How well do first-principles methods describe spinel FeCr2S4 (Fd-3m)?

Formation energy
- calculated, OFR2: -0.762 eV/atom
- calculated, DFT-r2SCAN: -0.952 eV/atom
- calculated, DFT-PBEsol: -0.639 eV/atom
- calculated, MACE-MPA-0 (machine-learned potential): -0.547 eV/atom
- calculated, DFT-PBE: -0.632 eV/atom
- calculated, MS2: -0.849 eV/atom
- calculated, PBE0: -1.036 eV/atom
- calculated, rev-vdW-DF2: -0.675 eV/atom
- calculated, revTPSS: -0.614 eV/atom
- calculated, rVV10: -0.665 eV/atom
- calculated, vdW-DF2: -0.778 eV/atom
- calculated, revPBE: -0.595 eV/atom
- calculated, DFT-HSE06: -1.03 eV/atom
- calculated, DFT (LDA): -0.577 eV/atom
- expt.: -566.8 kJ/mol, or -0.8392 eV/atom (formation enthalpy, daubreelite, 298.15 K)
- expt.: -488.4 kJ/mol, or -0.7231 eV/atom (formation enthalpy, powder, 298.15 K, solid-state galvanic cell EMF)
- expt.: -488 kJ/mol, or -0.723 eV per atom (formation enthalpy, at 298 K, by galvanic cell measurements)

Volume
- calculated, PBE+U: 18.81 Å³/atom
- calculated, OFR2: 17 Å³/atom
- calculated, MACE-MPA-0 (machine-learned potential): 17.43 Å³/atom
- calculated, DFT (LDA): 15.36 Å³/atom
- calculated, DFT-PBE: 17.31 Å³/atom
- calculated, BLYP: 18.42 Å³/atom
- calculated, optB86b-vdW: 16.94 Å³/atom
- calculated, revPBE: 17.85 Å³/atom
- calculated, DFT-r2SCAN: 17.63 Å³/atom
- calculated, DFT-PBEsol: 16.27 Å³/atom
- calculated, B3LYP: 18.78 Å³/atom
- calculated, MS2: 17.75 Å³/atom
- calculated, DFT-HSE06: 18.09 Å³/atom
- calculated, AM05: 16.32 Å³/atom
- expt.: 17.85 Å³/atom (diffraction)

Debye temperature
- calculated, DFT-PBE: 409 K
- calculated, r²SCAN0: 423 K
- calculated, HSEsol: 415 K
- calculated, revPBE: 407 K
- calculated, DFT-PBEsol: 403 K
- calculated, RPBE: 406 K
- calculated, rev-vdW-DF2: 404 K
- calculated, MS2: 406 K
- calculated, B3LYP: 422 K
- calculated, PBE0: 415 K
- calculated, vdW-DF2: 412 K
- calculated, DFT (LDA): 403 K
- calculated, r²SCANh: 421 K
- calculated, DFT-HSE06: 414 K
- expt.: 250 K (cubic spinel, Moessbauer Debye temperature, Moessbauer spectroscopy)

Density
- calculated, DFT-PBE: 3.949 g/cm³
- calculated, DFT-r2SCAN: 3.877 g/cm³
- calculated, r²SCAN+rVV10: 3.92 g/cm³
- expt.: 3.83 g/cm³ (spinel, experimental density)
- expt.: 3.866 g/cm³ (daubréelite, X-ray density)

Net moment
- calculated, DFT-PBEsol: 0.29 μB/atom
- calculated, DFT-HSE06: 0.286 μB/atom
- calculated, LAK: 0.286 μB/atom
- calculated, revTPSS: 0.286 μB/atom
- calculated, PBE0: 0.286 μB/atom
- calculated, RPBE: 0.286 μB/atom
- calculated, DFT-r2SCAN: 0.286 μB/atom
- calculated, B3LYP: 0.286 μB/atom
- calculated, rev-vdW-DF2: 0.286 μB/atom
- calculated, HSEsol: 0.286 μB/atom
- calculated, DFT-PBE: 0.286 μB/atom
- calculated, DFT (LDA): 0.296 μB/atom
- calculated, BEEF-vdW: 0.286 μB/atom
- calculated, OFR2: 0.286 μB/atom
- expt.: 0.214 μB (saturation moment per atom, spinel)
- expt.: 0.227 μB (saturation moment per atom, spinel)

Lattice constant a
- calculated, optB86b-vdW: 9.826 Å
- calculated, OFR2: 9.837 Å
- calculated, AM05: 9.705 Å
- calculated, vdW-DF-cx: 9.77 Å
- calculated, DFT-PBE: 9.896 Å
- calculated, DFT (LDA): 9.509 Å
- calculated, rev-vdW-DF2: 9.827 Å
- calculated, DFT-r2SCAN: 9.957 Å
- calculated, vdW-DF2: 10.18 Å
- calculated, MS2: 9.98 Å
- calculated, DFT-HSE06: 10.04 Å
- calculated, PBE0: 10.04 Å
- calculated, DFT-PBEsol: 9.695 Å
- calculated, r²SCANh: 10.02 Å
- expt.: 9.989 Å (180 K, high-resolution synchrotron powder diffraction)
- expt.: 9.97 Å (spinel)
- expt.: 9.998 Å (diffraction)